LDA gives hexagonal RhCo (P-6m2) an electronic DOS in a window of about ±0.2 eV centered on the Fermi energy of 1.143 states/eV per atom, a Fermi velocity averaged over the Fermi surface of 3.508 10⁵ m/s, a spin polarization around the Fermi energy of -8.65 % and a maximum spin magnetic moment on a single atom of 1.847 Bohr magnetons.
PBE predicts that hocartite (Ag₂FeSnS₄) has a net magnetization of 0.50 Bohr magnetons per atom.
PBE predicts that monoclinic MgCd₃Zn₂O₆ (Cm) has a m_h* (harmonic average over directions) of 0.306 m0.
PBE predicts that cubic CuCo₅S₈ (F-43m) (+1% (111) biaxial strain) has an electronic DOS in a window of about ±0.4 eV centered on the Fermi energy of 0.576 states/eV per atom.
PBEsol predicts that YGaO3 (I4/mcm) has a theoretical minimum direct band gap of 3.598 eV.
HSE06@PBE predicts that theta-alumina (+4.5% [010]/[100] shear strain) has a theoretical minimum direct band gap of 6.931 eV. When unstrained Al2O3 (hR10, R-3c) is measured, the band gap is 8.7 eV (ceramic, >99% purity).
PBE gives LaOH (Fddd) (at 12 GPa) a m_h* (harmonic average over directions) of 1.145 m0.
PET-MAD-S 1.6 (machine-learned potential) gives trigonal Al₃PAs₂ (P3m1) a formation energy of -0.65 eV/atom.
PBE gives B27 iron monoboride (-0.75% (001) biaxial strain) an electronic DOS in a window of about ±0.2 eV centered on the Fermi energy of 0.798 states/eV per atom, a spin polarization around the Fermi energy of -70.91 %, a maximum spin magnetic moment on a single atom of 1.245 Bohr magnetons, a strain energy per atom of 1.624 meV per atom and a mean in-plane stress σ_∥ (positive = tensile) of -3.836 GPa. When unstrained FeB (Pnma) is measured, the ordered moment is 1.1 μB (for Fe, 4 K, magnetisation).
LDA predicts that trigonal PbOsPAs (P3m1) has an electronic DOS in a window of about ±0.2 eV centered on the Fermi energy of 0.624 states/eV per atom and a Fermi velocity averaged over the Fermi surface of 4.671 10⁵ m/s.
GLLB-SC gives Cd2SeSO8 (Amm2) (-1.6% biaxial strain in the (001) plane) a theoretical bandgap energy of 4.37 eV.
r2SCAN+rVV10 gives tetragonal ordered Mg₀.₅Hg₀.₅I₂ (P-4m2) a volume per atom of 40.1 Å³ per atom.
PBE predicts that orthorhombic Sn₂CSe₆ (C222) has a d_max from C to its first coordination shell of 2.010 Å.
PBE0@PBE gives β-tin nitride (P6₃/m) (-1.5% [0001] uniaxial strain) a theoretical bandgap energy of 1.98 eV. Experimentally, unstrained Sn3N4 (γ, spinel, Fd-3m) has a band gap of 1.55 eV.
r²SCAN gives cubic triiron silicide (Pm-3m) a net magnetization of 1.78 Bohr magnetons per atom. Experimentally, Fe3Si (Fm-3m) has a saturation moment per atom of 1.2 μB (saturation magnetization).
AM05 gives LiInTe2 (R3m) a volume per atom of 32.8 Å³ per atom.
rev-vdW-DF2 predicts that a sheet of WMo2S6 (+1.6% biaxial strain in its plane) has an electron affinity (EA) of 4.38 eV.
MACE-MPA-0 (machine-learned potential) predicts that rhombohedral SnHgS₂ (R-3m) has a formation energy of -0.20 eV/atom.
PBEsol predicts that TiPdSi2 (Pmc21) has an electronic DOS in a window of about ±0.2 eV centered on the Fermi energy of 0.435 states/eV per atom.
PBEsol gives tetragonal NiCuAl (I4mm) a product of resistivity and electron mean free path in the ab plane of 7.194 10⁻¹⁶ Ω m² and a ρλ along the c-axis of 7.737 10⁻¹⁶ Ω m².
HSE06+D3(BJ)-ATM predicts that monoclinic ZrTiN₂O (Cc) (-2% (001) biaxial strain) has a theoretical bandgap energy of 2.78 eV.
PBE+U gives monoclinic EuNi₂Au₄ (C2/c) a formation energy of -0.24 eV/atom.
PBEsol gives tetragonal BaHg₂As₂ (I4/mmm) (-2.4% [110] uniaxial strain) a mean transverse strain ε_trans of 0.759 %.
PET-OMat-S+D3(BJ) (machine-learned potential) predicts that BiSbSeTe2 (R3m) has a Hill-averaged shear modulus G_H of 22.00 GPa, a VRH-averaged elastic modulus E of 56.53 GPa, an elastic constant C11 of 81.97 GPa, an elastic constant C12 of 25.84 GPa, an elastic constant C13 of 32.99 GPa and an elastic constant C33 of 52.23 GPa.
vdW-DF predicts that alpha-diplatinum silicide (+1.2% (110) biaxial strain) has an electronic DOS in a window of about ±0.2 eV centered on the Fermi energy of 0.260 states/eV per atom, a Fermi velocity averaged over the Fermi surface of 10.47 10⁵ m/s, a strain energy per atom of 5.522 meV per atom and a mean in-plane stress σ_∥ (positive = tensile) of 4.139 GPa.
PET-OMat-S+D3(BJ) (machine-learned potential) predicts that monoclinic BaPbTi₂O₆ (Pm) (-1% (001) biaxial strain) has a volume per atom of 12.7 Å³ per atom.
PBE+D3(BJ) gives In4TeSeS2 (P3m1) (remark: doubtful: the gap is so narrow that the bands may be inverted) an effective mass of electrons of 0.07 m0.
MACE-MPA-0 (machine-learned potential) predicts that trigonal TaW₂MoN₄ (P-3m1) (-1.6% (0001) biaxial strain) has a strain energy per atom of 14.84 meV per atom and a mean in-plane stress σ_∥ (positive = tensile) of -15.23 GPa.
SevenNet-l3i5 (machine-learned potential) predicts that tetragonal Ru₂RhCoAl₄ (P4/mmm) has a formation energy of -0.81 eV/atom.
r²SCAN predicts that rhombohedral MgSi₂ (R-3m) (-0.8% [0001] uniaxial strain) has an electronic DOS in a window of about ±0.2 eV centered on the Fermi energy of 0.240 states/eV per atom and a Fermi velocity averaged over the Fermi surface of 7.752 10⁵ m/s.
PBEsol gives rhombohedral silver bifluoride (R-3m) a minimum optical phonon frequency ω_min at the Γ point (imaginary modes negative) of 106.9 cm⁻¹ and a mean clamped-ion dielectric constant of 2.478.
r²SCAN predicts that tetragonal NaMnVF₆ (P4₂nm) (-0.5% (001) biaxial strain) has an out-of-plane strain ε_⊥ for the (001) orientation of 0.400 %.